DFT results

At the PET-OMat-S+D3(BJ) (machine-learned potential) level, SnZrBa2O6 [P4/mmm] (+0.5% biaxial strain in the (001) plane) shows a softest optical mode frequency at q = 0 (negative if unstable) of 85.98 1/cm. According to DFT-PBEsol, AlGaN2 [R3m] (+1.5% uniaxial strain along [11-20]) has an a of 3.137 Å, a lattice parameter c of 15.34 Å, a D_calc of 4.706 g/cm³, an average nearest-neighbor distance of 1.906 Å, a shortest center-to-vertex distance in the Ga coordination polyhedron of 1.937 Å and a longest center-to-vertex distance in the Ga coordination polyhedron of 1.958 Å. According to rev-vdW-DF2, GeSc2S2Te2 [R3m] has a density of states within about 0.2 eV of the Fermi energy of 0.846 states/eV per atom. According to DFT-r2SCAN, Ti2ScKO6 [Fm-3m] has a formation energy from the elements of -2.94 eV atom⁻¹. According to DFT-r2SCAN, CsCl-type RuSc (-1.2% uniaxial strain along [001]) has a density of states within about 0.2 eV of the Fermi energy of 0.845 states/eV per atom and a Fermi-surface average of vF of 5.530 10⁵ m/s. According to DFT (LDA), CuMn2SSe2 [P3m1] has a density of states within about 0.2 eV of the Fermi energy of 0.533 states/eV per atom, an electron spin polarization in an energy window around EF of -12.83 % and a max. atomic spin moment ms of 3.795 μB. According to DFT-PBEsol, YLuRu6C4 [P6/mmm] has a density of states within about 0.4 eV of the Fermi energy of 0.452 states/eV per atom. At the DFT (LDA) level, InGa2AlO6 [Cm] (+3% uniaxial strain along [010], other dimensions held) (remark: doubtful: it includes the strain energy of another functional's geometry) shows a strain energy of 15.64 meV per atom. At the DFT-PBE level, SnGeO4 [Cmmm] (-1.5% uniaxial strain along [010]) shows a strain energy of 3.179 meV per atom and a σ (uniaxial, tension positive) of -5.768 GPa. At the PBE+D3(BJ) level, Al8Se5S3 [Cm] shows a harmonic mean of the directional hole effective masses of 0.515 mₑ. According to SevenNet-0 (machine-learned potential), NiFeB2 [Amm2] (+1.5% shear strain between [001] and [010]) has a strain energy of 0.442 meV per atom and a shear stress of 1.182 GPa. At the DFT-PBE level, Zn2Cd3S5 [R3m] shows an a of 4.045 Å, a lattice parameter c of 50.09 Å, a D_calc of 4.410 g/cm³, an average nearest-neighbor distance of 2.451 Å, a shortest center-to-vertex distance in the Zn coordination polyhedron of 2.347 Å and a longest center-to-vertex distance in the Zn coordination polyhedron of 2.439 Å. At the DFT-PBEsol level, NbVLi2O6 [R3] shows a formation energy from the elements of -2.52 eV atom⁻¹. According to DFT (LDA), a free-standing 2D crystal of ZrSSe (+1% biaxial strain in its plane) has a calculated Eg (direct) of 1.151 eV. As measured, RuO2 (P42/mnm) has a formation enthalpy of -305 kJ/mol (tetragonal, 298 K). According to DFT-PBEsol, RuO2 [P42/mnm] has a formation energy from the elements of -1.16 eV atom⁻¹. At the PET-OMat-S (machine-learned potential) level, Sn3Lu5 [P6_3/mcm] shows a B0 of 70 GPa. According to PBE0, CuPt-ordered In2PAs has a calculated Eg (direct) of 1.254 eV. According to DFT (LDA), Hg2ZnSSe2 [Cm] has a formation energy from the elements of -0.39 eV atom⁻¹. Experiment gives WO3 (P21/c) a bulk modulus of 27 GPa. At the DFT-PBE level, WO3 [Pm-3m] shows a B0 of 232 GPa. According to DFT-PBE, YTaO4 [P21] has a harmonic mean of the directional hole effective masses of 1.702 mₑ. Measurements on GaCo (Pm-3m) find a = 2.875 Å (B2). According to DFT-r2SCAN, β-GaCo has an a of 2.844 Å, a D_calc of 9.289 g/cm³, an average nearest-neighbor distance of 2.463 Å, a shortest center-to-vertex distance in the Co coordination polyhedron of 2.463 Å and a longest center-to-vertex distance in the Co coordination polyhedron of 2.463 Å. According to DFT-PBEsol, a sheet of HfSnS4 (+3% uniaxial strain along a shortest lattice vector) has a calculated Eg (direct) of 0.796 eV. As measured, InAs (F-43m) has a volume of 27.79 Å³/atom (diffraction). According to DFT (LDA), B1 InAs has an average volume per atom of 22.3 Å^3/atom. At the PBEsol+D3(BJ) level, AgCsH4SO5 [Cm] (remark: doubtful: it includes the strain energy of another functional's geometry) shows a formation energy from the elements of -1.21 eV atom⁻¹. At the GFN1-xTB (tight binding) level, Ge3Si11 [Imm2] (+3% uniaxial strain along [100], other dimensions held) shows a strain energy of 8.588 meV per atom and a σ (uniaxial, tension positive) of 3.924 GPa. According to GFN1-xTB (tight binding), B6N5P [Cm] (-2% biaxial strain in the (010) plane) has an average volume per atom of 6.7 Å^3/atom. According to r2SCAN+D3(BJ), TiReS2Te2 [P3m1] has an average volume per atom of 22.3 Å^3/atom. At the DFT-PBE level, a free-standing 2D crystal of MoNbTe4 shows a WF of 4.83 eV. At the DFT-HSE06 level, β-MoSi2 shows a calculated Eg (direct) of 1.124 eV. According to DFT-PBE, NbLi8O6 [R-3] has an average volume per atom of 8.8 Å^3/atom. At the SevenNet-l3i5 (machine-learned potential) level, Sn2NTe [Pmm2] shows a formation energy from the elements of 0.34 eV atom⁻¹. According to rVV10+U, BiPCr2O6 [R3] (remark: not the ground state) has an effective mass of electrons of 2.12 mₑ.